Calculated properties

Crystal, Space group, System, Method, Result, experimental value
GaAlGeO5, Pc, -, GGA-PBE, lattice constant a 5.825 Å; lattice constant b 8.140 Å; lattice constant c 10.12 Å, -
Ge2TiSnO6, R3m, "Hf substituting for Ti, 1 in 4", GGA-PBE, lattice constant a 5.689 Å; lattice constant c 14.56 Å; mean distance from the doped site to its 6 nearest neighbours 2.092 Å; change in volume per atom 1.862 %, -
CaB2SnO6, R-3, -, GGA-PBE, lattice constant a 4.919 Å; lattice constant c 16.35 Å, a = 4.853 Å (nordenskiöldine)
YNbSi4, Amm2, -, GGA-PBE, lattice constant a 3.667 Å; lattice constant b 3.669 Å; lattice constant c 15.40 Å, -
ordered Ge0.25Si0.75, Cm, "P-on-Si substitution (site 4 of 6), 16.7% P substitution", GGA-PBE, lattice constant a 14.24 Å; lattice constant b 3.918 Å; lattice constant c 6.807 Å; mean distance from the doped site to its 4 nearest neighbours 2.398 Å; change in volume per atom -1.086 %, -
Cd2ZnS3, Cmc21, -, GGA-PBE, lattice constant a 4.059 Å; lattice constant b 21.34 Å; lattice constant c 6.650 Å, -
BiSbSe2Te, C2/m, -, PBE+D3(BJ), lattice constant a 19.36 Å; lattice constant b 4.167 Å; lattice constant c 7.234 Å; density 7.068 g/cm³; mean distance to the nearest neighbour 2.887 Å; β of the conventional cell 97.07 °, -
Ba2AgSb, Fm-3m, "Pb-on-Sb substitution, 1 out of 8", GGA-PBEsol, lattice constant a 8.211 Å; mean distance from the doped site to its 8 nearest neighbours 3.595 Å; change in volume per atom 0.087 %, -
Sc3TiN4, Pm-3m, -, GGA-PBE, lattice constant a 4.443 Å, -
Ge2P2Te, P-3m1, -, PBE+D3(BJ), lattice constant a 3.604 Å; lattice constant c 10.04 Å; density 4.920 g/cm³; mean distance to the nearest neighbour 2.440 Å; mean spacing of the layers 10.04 Å, -
BiSeI, Pnma, -, PBE+D3(BJ), lattice constant a 8.658 Å; lattice constant b 4.208 Å; lattice constant c 10.51 Å, "a = 8.707, b = 4.22, c = 10.584 Å (on the paper's own axes)"
Ca2SbBr, P-6m2, -, GGA-PBEsol, lattice constant a 5.290 Å; lattice constant c 6.044 Å; density 3.195 g/cm³; mean distance to the nearest neighbour 3.022 Å; shortest distance between two atoms 3.022 Å, -
Ni3Sn3Bi, Cm, -, r²SCAN, lattice constant a 12.37 Å; lattice constant b 4.099 Å; lattice constant c 5.278 Å; density 9.484 g/cm³; mean distance to the nearest neighbour 2.607 Å; β of the conventional cell 104.0 °, -
SnPtS4, P-3m1, "Sb substituting for S (next to 3 Pt), 1 in 16", r2SCAN+D3(BJ), lattice constant a 3.650 Å; lattice constant c 10.76 Å; mean distance from the doped site to its 3 nearest neighbours 2.616 Å; change in volume per atom -0.571 %, -
BiIn3O6, R3, "Mo-on-In substitution (site 1 of 3), 1 out of 9", GGA-PBEsol, lattice constant a 5.651 Å; lattice constant c 14.60 Å; mean distance from the doped site to its 6 nearest neighbours 2.093 Å; change in volume per atom -1.004 %, -
ordered Mg0.875Zn0.125O, Cmmm, "F-on-O substitution (site 3 of 4), 1 out of 16", LDA, lattice constant a 5.973 Å; lattice constant b 11.94 Å; lattice constant c 4.195 Å; mean distance from the doped site to its 6 nearest neighbours 2.204 Å; change in volume per atom 3.123 %, -
Cd3SeS2, Cmc21, -, r²SCAN, lattice constant a 12.68 Å; lattice constant b 7.315 Å; lattice constant c 6.875 Å; density 5.003 g/cm³; mean distance to the nearest neighbour 2.566 Å; shortest distance between two atoms 2.548 Å, -
Ni3Si, R-3m, "Au substituting for Ni, under +1.2% of biaxial strain in the (111) plane, 4.17% Au", GGA-PBEsol, lattice constant a 4.953 Å; lattice constant c 6.025 Å; mean distance from the doped site to its 12 nearest neighbours 2.548 Å; change in volume per atom 1.281 %, -
ordered Ge1.5Si1.5N4, R3, "Hf-on-Si substitution, 1 out of 6", GGA-PBE, lattice constant a 9.597 Å; lattice constant c 5.855 Å; mean distance from the doped site to its 4 nearest neighbours 2.044 Å; change in volume per atom 4.032 %, -
Ca2AuN, P21/m, -, GGA-PBEsol, lattice constant a 3.513 Å; lattice constant b 4.862 Å; lattice constant c 9.131 Å, -
ordered AlP0.25As0.75, Pmm2, -, r²SCAN, lattice constant a 3.977 Å; lattice constant b 7.955 Å; lattice constant c 5.624 Å, -
Ba2SrO3, P-3m1, "La-on-Ba substitution, 12.5% La substitution", GGA-PBE, lattice constant a 3.840 Å; lattice constant c 9.451 Å; mean distance from the doped site to its 6 nearest neighbours 2.523 Å; change in volume per atom -2.240 %, -
Ga2Al2SnO8, C2/m, -, GGA-PBE, lattice constant a 12.01 Å; lattice constant b 3.068 Å; lattice constant c 9.607 Å; β of the conventional cell 123.5 °, -
CaCdS2O8, Amm2, -, GGA-PBEsol, lattice constant a 6.937 Å; lattice constant b 6.911 Å; lattice constant c 6.210 Å; density 3.844 g/cm³; mean distance to the nearest neighbour 1.624 Å; shortest distance between two atoms 1.484 Å, -
Heusler Co2FeSi, -, -, GGA-PBE, lattice constant a 5.620 Å, a = 5.64 Å (bulk)
PbSi3C4, P3m1, "Al substituting for Si (site 3 of 3), 1 in 12", GGA-PBEsol, lattice constant a 3.231 Å; lattice constant c 10.79 Å; mean distance from the doped site to its 4 nearest neighbours 2.007 Å; change in volume per atom 0.771 %, -
η2-AlCu, C2/m, "Fe substituting for Al (next to 5 Al and 6 Cu), 1 in 15", GGA-PBE, lattice constant a 12.07 Å; lattice constant b 4.104 Å; lattice constant c 6.892 Å; mean distance from the doped site to its 11 nearest neighbours 2.694 Å; change in volume per atom -0.587 %, -
1T-HfS2, P-3m1, "Cl substituting for S, under -3% of biaxial strain in the (0001) plane, 1 in 18", PBE+D3(BJ), lattice constant a 3.497 Å; lattice constant c 5.848 Å; mean distance from the doped site to its 3 nearest neighbours 2.632 Å; change in volume per atom 0.473 %, -
γ-Si3N4, Fd-3m, "C substituting for N, 12.5% C", r²SCAN, lattice constant a 7.791 Å; mean distance from the doped site to its 4 nearest neighbours 1.897 Å; change in volume per atom 2.334 %, -
ordered Sc0.6Ga0.4N, C2/m, "O-on-N substitution (next to 3 Ga and 3 Sc), 1 out of 15", GGA-PBEsol, lattice constant a 10.30 Å; lattice constant b 3.106 Å; lattice constant c 7.565 Å; mean distance from the doped site to its 6 nearest neighbours 2.250 Å; change in volume per atom -0.070 %, -
TaWMoS6, Cm, -, rev-vdW-DF2, lattice constant a 12.21 Å; lattice constant b 3.232 Å; lattice constant c 9.596 Å, -
TaW, Cmmm, -, GGA-PBE, lattice constant a 3.240 Å; lattice constant b 4.628 Å; lattice constant c 4.541 Å; density 17.79 g/cm³; mean distance to the nearest neighbour 2.789 Å; shortest distance between two atoms 2.789 Å, -